Experiment gives ScN (Fm-3m) a highest zone-centre phonon of 340.7 cm⁻¹ (film, spectroscopic ellipsometry).
Q: What does PBEsol give for h-ScN (space group P63/mmc) (remark: without LO-TO splitting)?
A: The highest optical phonon frequency at Γ is 502 cm-1.

Task: estimate the PBE result for SbGaNAs (space group Pmm2) (remark: without LO-TO splitting).
Answer: highest optical phonon frequency at Γ 404 cm-1

Q: What does PET-OMat-S (machine-learned potential) give for AlB2-type VB2 (space group P6/mmm) ([1-100] axis strained uniaxially by -1.6%) (remark: without LO-TO splitting)?
A: The highest optical phonon frequency at Γ is 955 cm-1.

Task: estimate the MACE-MPA-0 (machine-learned potential) result for Pt3PO4F3 (space group R3) (remark: without LO-TO splitting).
Answer: highest optical phonon frequency at Γ 941 cm-1

Task: estimate the PET-OMAD-S (machine-learned potential) result for fluorite-type CoSi2 (space group Fm-3m) ([111] axis strained uniaxially by -0.5%) (remark: without LO-TO splitting).
Answer: highest optical phonon frequency at Γ 343 cm-1

Q: What does PET-OMat-S (machine-learned potential) give for SbNbO4 (space group Cmmm) (at 4 GPa) (remark: without LO-TO splitting)?
A: The highest optical phonon frequency at Γ is 627 cm-1.

Q: What does PBE give for Tl2LiFeF6 (space group P-3m1) (remark: without LO-TO splitting)?
A: The highest optical phonon frequency at Γ is 542 cm-1.

Experimentally, Sb (R-3m) at ambient pressure has a highest zone-centre phonon of 155.8 cm⁻¹ (single crystal, 7 K, femtosecond pump-probe reflectivity).
Q: What does PBEsol give for rhombohedral Sb (external pressure of 1.5 GPa) (remark: without LO-TO splitting)?
A: The highest optical phonon frequency at Γ is 136 cm-1.

Q: What does r2SCAN give for ordered Hf0.5Ti0.5O2 (space group P4/mmm) (at the lattice parameters of HfZrO4) (remark: without LO-TO splitting)?
A: The highest optical phonon frequency at Γ is 645 cm-1.

Q: What does GFN1-xTB (tight binding) give for AlGa2P2As (space group Imm2) (remark: without LO-TO splitting)?
A: The highest optical phonon frequency at Γ is 388 cm-1.

In experiments on ZrC (Fm-3m), the zone-centre TO phonon is 13 THz, or 434 cm⁻¹ (zone-centre optical mode, TO and LO not distinguished).
Q: What does PBEsol give for B1 ZrC (remark: without LO-TO splitting)?
A: The highest optical phonon frequency at Γ is 442 cm-1.

Task: estimate the PBEsol result for CsCu2Br3 (space group Cmcm) (remark: without LO-TO splitting).
Answer: highest optical phonon frequency at Γ 219 cm-1

Q: What does CHGNet 0.3.0+D3(BJ) (machine-learned potential) give for Bi2O3 (space group Fd-3m) (remark: without LO-TO splitting)?
A: The highest optical phonon frequency at Γ is 576 cm-1.

Q: What does MACE-MPA-0 (machine-learned potential) give for Sr2HfRuO6 (space group C2/m) (remark: without LO-TO splitting)?
A: The highest optical phonon frequency at Γ is 727 cm-1.

Q: What does PBE give for cubic VFeSb (remark: without LO-TO splitting)?
A: The highest optical phonon frequency at Γ is 272 cm-1.

Task: estimate the SevenNet-0 (machine-learned potential) result for Mn2Fe3PdNi4 (space group P4mm) (remark: without LO-TO splitting).
Answer: highest optical phonon frequency at Γ 339 cm-1

When BaTiO3 (R3m) is measured, the highest zone-centre phonon is 522 cm⁻¹ (single crystal, Raman scattering).
Q: What does PET-OMat-S+D3(BJ) (machine-learned potential) give for rhombohedral BaTiO3 (space group R3m) (remark: without LO-TO splitting)?
A: The highest optical phonon frequency at Γ is 528 cm-1.

Task: estimate the LDA result for HgSb3 (space group Pm-3m) (at the lattice parameters of HgBi3) (remark: without LO-TO splitting).
Answer: highest optical phonon frequency at Γ 52 cm-1

Task: estimate the r²SCAN+D3(BJ) result for HgBr2 (space group P42/nmc) (-1% (001) biaxial strain) (remark: without LO-TO splitting).
Answer: highest optical phonon frequency at Γ 168 cm-1

Task: estimate the PET-OMat-S (machine-learned potential) result for B2 RuTa (space group Pm-3m) (remark: without LO-TO splitting).
Answer: highest optical phonon frequency at Γ 141 cm-1

Q: What does PBEsol give for AlPO4 (space group I-4) (-0.75% (001) biaxial strain) (remark: without LO-TO splitting)?
A: The highest optical phonon frequency at Γ is 1087 cm-1.

Q: What does PBE give for matlockite-type BaFI (under uniaxial strain of -2.25% in the [110] direction, other dimensions fixed) (remark: without LO-TO splitting)?
A: The highest optical phonon frequency at Γ is 243 cm-1.

Task: estimate the PBEsol result for α-CsReO4 (space group I41/amd) (remark: without LO-TO splitting).
Answer: highest optical phonon frequency at Γ 977 cm-1

Q: What does PBE give for Mg2ZnO3 (space group Immm) (remark: without LO-TO splitting)?
A: The highest optical phonon frequency at Γ is 476 cm-1.